When CdMg2ZnS3Se [No. 8] ((001)-plane biaxial strain: +2.4%) is calculated with PBEsol+D3(BJ), the effective mass of electrons is 0.19 m₀.
We ran PBE on PbGeO3 [No. 155] and found that its effective mass of electrons is 0.58 m₀.
We ran r2SCAN on Cd6S2Se3Te [No. 156] and found that its effective mass of electrons is 0.10 m₀.
When defect chalcopyrite CdGa2Se4 ((001)-plane biaxial strain: +3%) is calculated with mBJ, the effective mass of electrons is 0.22 m₀. In experiments on unstrained CdGa2Se4 (I-4), the electron mass is 0.14 m_e (single crystal, 13 K, analysis of measured exciton spectra).